{"formula": "CsAg7Bi8F32", "sg": "Imm2", "xc": "r2SCAN0", "volume per atom [Å³ per atom]": 15.9}
{"formula": "Cs3HfMo2(SO4)6", "sg": "P3", "xc": "r2SCAN+U", "volume per atom [Å³ per atom]": 16.3}
{"formula": "rhombohedral RbGdO2", "sg": "R-3m, #166", "experimental value": "volume 17.79 Å³/atom (diffraction)", "xc": "r2SCAN+rVV10", "volume per atom [Å³ per atom]": 17.5}
{"formula": "AlWO4", "sg": "P21/c", "experimental value": "AlWO4 (C2/m): volume 9.78 Å³/atom (diffraction)", "xc": "r2SCAN+U", "volume per atom [Å³ per atom]": 9.8}
{"formula": "L21 Co2TiAl", "xc": "r²SCAN", "volume per atom [Å³ per atom]": 12.3}
{"formula": "triclinic ScS2", "sg": "P-1, #2", "xc": "r²SCAN", "volume per atom [Å³ per atom]": 20.2}
{"formula": "Au17InAl18S36", "sg": "Amm2", "xc": "HSE", "volume per atom [Å³ per atom]": 19.6}
{"formula": "monoclinic Cs3LiAg2TeS2", "sg": "P21/m, #11", "xc": "HSE06+D3", "volume per atom [Å³ per atom]": 27.7}
{"formula": "orthorhombic CdMnSn2O7", "sg": "Cmcm, #63", "xc": "r²SCAN", "volume per atom [Å³ per atom]": 11.3}
{"formula": "hexagonal InAlO3", "sg": "P63/mmc, #194", "xc": "r²SCAN", "volume per atom [Å³ per atom]": 10.9}
{"formula": "Lu2NiSb2", "sg": "P-4m2", "xc": "r²SCAN", "volume per atom [Å³ per atom]": 23.4}
{"formula": "monoclinic InGa2Te3", "sg": "C2/m, #12", "xc": "r2SCAN+rVV10", "volume per atom [Å³ per atom]": 35.0}
{"formula": "trigonal HfZr2Al12C12", "sg": "P-31m, #162", "xc": "r²SCAN", "volume per atom [Å³ per atom]": 11.8}
{"formula": "cubic NbN", "sg": "Pm-3m, #221", "experimental value": "NbN (Fm-3m): volume 10.47 Å³/atom (diffraction)", "xc": "r²SCAN", "volume per atom [Å³ per atom]": 12.7}
{"formula": "trigonal RbCuPtS3", "sg": "P-31m, #162", "xc": "r²SCAN", "volume per atom [Å³ per atom]": 22.1}
{"formula": "tetragonal Ti2Ir2SnTe", "sg": "P-4m2, #115", "xc": "r²SCAN", "volume per atom [Å³ per atom]": 19.4}
{"formula": "BaWO4-II", "xc": "r²SCAN", "volume per atom [Å³ per atom]": 14.8}
{"formula": "AuGe7V16O48", "sg": "P1", "xc": "r2SCAN+U", "volume per atom [Å³ per atom]": 10.3}
{"formula": "hexagonal BaIr2In9", "sg": "P6/mmm, #191", "experimental value": "volume 24.16 Å³/atom (293 K, diffraction)", "xc": "r²SCAN", "volume per atom [Å³ per atom]": 24.9}
{"formula": "monoclinic PdHf7O16", "sg": "Cc, #9", "xc": "r²SCAN", "volume per atom [Å³ per atom]": 11.2}
{"formula": "monoclinic Tl2Ge7S8", "sg": "P21/c, #14", "xc": "vdW-DF3-opt2", "volume per atom [Å³ per atom]": 22.8}
{"formula": "BePo", "sg": "P63mc", "xc": "r2SCAN+rVV10", "volume per atom [Å³ per atom]": 25.0}
{"formula": "rhombohedral Ti2Mo3", "sg": "R-3m, #166", "xc": "r²SCAN", "volume per atom [Å³ per atom]": 15.7}
{"formula": "famatinite-type In3GaAs4", "sg": "I-42m", "xc": "r²SCAN", "volume per atom [Å³ per atom]": 26.9}
{"formula": "orthorhombic Ni5Si3", "sg": "Pbam, #55", "xc": "r²SCAN", "volume per atom [Å³ per atom]": 10.7}
{"formula": "rhombohedral HgAsP", "sg": "R3m, #160", "xc": "r2SCAN+rVV10", "volume per atom [Å³ per atom]": 24.8}
{"formula": "2H-NaTaS2", "xc": "r²SCAN", "volume per atom [Å³ per atom]": 17.7}
{"formula": "Cs11Sb3O12(O2)", "sg": "P1", "case": "no spin", "xc": "r²SCAN", "volume per atom [Å³ per atom]": 27.3}
{"formula": "orthorhombic ThSnSe3", "sg": "Cmcm, #63", "xc": "r2SCAN+rVV10", "volume per atom [Å³ per atom]": 27.6}
{"formula": "hexagonal Pt3Cu2Au3B", "sg": "P-62m, #189", "xc": "r²SCAN", "volume per atom [Å³ per atom]": 14.3}
{"formula": "triclinic Cs2Sc4S5", "sg": "P-1, #2", "xc": "r2SCAN+rVV10", "volume per atom [Å³ per atom]": 31.6}
{"formula": "monoclinic Ra3SnSi3Se", "sg": "Cm, #8", "xc": "r2SCAN+rVV10", "volume per atom [Å³ per atom]": 33.9}